Calculated properties

Task: estimate the r²SCAN result for orthorhombic LuNiIn<sub>2</sub> (#63).
Answer: bulk modulus 94 GPa

Task: estimate the r²SCAN result for monoclinic MgHfNb<sub>6</sub>O<sub>11</sub>(11-1) surface (#11).
Answer: surface formation energy 1.40 J/m²

Q: What does r²SCAN+U+rVV10 give for monoclinic Ti<sub>5</sub>Sn<sub>2</sub>O<sub>12</sub> (#11)?
A: The theoretical band gap is 2.42 eV.

Task: estimate the r²SCAN+rVV10 result for NaSrZr2Zn6 (R3m).
Answer: weighted surface energy of the Wulff shape 0.61 J/m², largest {hkl} Wulff area fraction 68 %, particle flatness (Wulff model) 4.3, elongation of the equilibrium crystal habit 1, Wadell sphericity of the Wulff polyhedron 0.66 and energy of formation of a 5 nm nanocrystal -0.095 eV atom⁻¹

Task: estimate the GGA-PBEsol result for Cs2SnTe4 (Pnma).
Answer: formation energy per atom -0.62 eV atom⁻¹

Task: estimate the HSE result for monoclinic YGeTe<sub>3</sub> (#14).
Answer: theoretical direct band gap 1.63 eV and bandgap calculated with spin–orbit coupling (SOC) 1.41 eV

Task: estimate the r²SCAN+rVV10 result for hexagonal TaSi<sub>2</sub>.
Answer: mean atomic volume 14.3 Å^3/atom
When it is measured, the volume is 14.47 Å³/atom (diffraction).

Task: estimate the r²SCAN result for triclinic CrZr<sub>15</sub>O<sub>7</sub>N<sub>17</sub> (#1) (remark: the magnetic order is undecided).
Answer: maximum local magnetic moment 0.91 μB, μ<sub>0M</sub> 0.02 T and FM stabilisation energy against the most favourable competing order 0.0 meV per magnetic atom

Task: estimate the r²SCAN result for orthorhombic Ca<sub>2</sub>Bi<sub>2</sub>O<sub>7</sub> (#74) (element: O, face: (0 1 0)).
Answer: energy to create one oxygen vacancy on a crystal facet -0.77 eV

Task: estimate the HSE result for monoclinic Cu<sub>3</sub>Zn<sub>2</sub>SbO<sub>6</sub> (#12).
Answer: theoretical band gap 1.94 eV

Q: What does r²SCAN give for monoclinic Ba<sub>2</sub>LaReO<sub>6</sub>(112) surface (#12)?
A: The adsorption energy E<sub>ads</sub> of H at the r2SCAN level is -0.30 eV.

Task: estimate the HSE result for HgZn2Se3 (Cc).
Answer: theoretical direct band gap 1.43 eV and bandgap calculated with spin–orbit coupling (SOC) 1.30 eV

Q: What does rev-vdW-DF2 give for PtRhSe2ICl (P-1, #2)?
A: The formation energy per atom is -0.41 eV atom⁻¹.

Task: estimate the HSE result for ScRhO3 (R32).
Answer: theoretical direct band gap 3.12 eV and bandgap calculated with spin–orbit coupling (SOC) 3.06 eV

Task: estimate the r²SCAN+rVV10 result for rhombohedral GaSnS<sub>3</sub>Cl (#148).
Answer: magnetic moment 0.00 Bohr magnetons per atom

Q: What does r²SCAN+rVV10 give for triclinic Pa<sub>2</sub>SnO<sub>6</sub>(001) surface (#2)?
A: The surface formation energy is 0.31 J/m².

Task: estimate the vdW-DF3-opt2 result for trigonal Pb<sub>3</sub>Ta<sub>2</sub>S<sub>4</sub>(0001) surface (#164).
Answer: surface formation energy 0.37 J/m²

Task: estimate the HSE result for monoclinic TbLu<sub>3</sub>Br<sub>6</sub> (#10) (remark: 4f levels left out).
Answer: theoretical direct band gap 1.33 eV

Task: estimate the r²SCAN result for K2Pb2Ti2O7 (P-3).
Answer: formation energy per atom -2.40 eV atom⁻¹

Q: What does PBE0 give for α-B<sub>2</sub>O<sub>3</sub>?
A: The mean atomic volume is 9.5 Å^3/atom.
Experiment gives B2O3 (P3121) a volume of 9.05 Å³/atom (diffraction).

Q: What does r²SCAN give for tetragonal Ru<sub>2</sub>ZnSn(110) surface (#123) (remark: on (110), next to Ru)?
A: The kinetic barrier to dissociation of surface-bound H<sub>2</sub>O with the r2SCAN meta-GGA is 0.79 eV, the dissociative adsorption barrier of gas-phase H<sub>2</sub>O (r2SCAN) is 0.42 eV, the energy of dissociatively adsorbed H<sub>2</sub>O with adjacent fragments, using the r²SCAN functional is -0.12 eV and the E<sub>TS</sub> for H<sub>2</sub>O dissociation in r2SCAN is 0.42 eV.

Task: estimate the HSE result for triclinic Ca<sub>3</sub>V<sub>12</sub>O<sub>29</sub>(BO<sub>3</sub>) (#1).
Answer: theoretical density 3.42 g/cc and decomposition energy ΔE<sub>d</sub> (compound minus competing phases) 47 meV/atom

Q: What does r²SCAN+rVV10 give for RuOsP4 (P2/m)?
A: The mean atomic volume is 14.6 Å^3/atom.

Task: estimate the r²SCAN+rVV10 result for BaAl2Te4 (Fddd).
Answer: formation energy per atom -1.05 eV atom⁻¹

Task: estimate the r²SCAN+rVV10 result for a (0001)-oriented surface of trigonal BaMg<sub>3</sub>(PO<sub>4</sub>)<sub>2</sub>(SO<sub>4</sub>) (#147).
Answer: surface formation energy 0.16 J/m²

Q: What does r²SCAN+rVV10 give for Rh2GaAs (Pmc21)?
A: The formation energy per atom is -0.58 eV atom⁻¹.

Task: estimate the r²SCAN+U result for cubic Ni<sub>31</sub>GeO<sub>32</sub> (#221).
Answer: magnetic moment 0.03 Bohr magnetons per atom

Task: estimate the r²SCAN result for trigonal Ba<sub>2</sub>SrNiNb<sub>2</sub>O<sub>9</sub> (#164).
Answer: formation energy per atom -2.96 eV atom⁻¹

Task: estimate the r²SCAN result for tetragonal Mg<sub>11</sub>Zn<sub>4</sub>TiS<sub>16</sub> (#121).
Answer: formation energy per atom -1.43 eV atom⁻¹

Q: What does HSE06, as a correction to r²SCAN+rVV10 give for monoclinic Cs<sub>4</sub>Ni<sub>2</sub>Te<sub>5</sub>S(001) surface (#6)?
A: The HSE06 ionization potential is 3.39 eV and the E<sub>vac</sub> − E<sub>CBM</sub> (HSE06, most stable face) is 1.91 eV.

Q: What does r²SCAN+rVV10 give for the (116) surface of Ga2SbAs (I-42d)?
A: The surface formation energy is 0.87 J/m².

Task: estimate the GGA-PBEsol result for hexagonal Ti<sub>3</sub>C (#187).
Answer: bulk modulus 137 GPa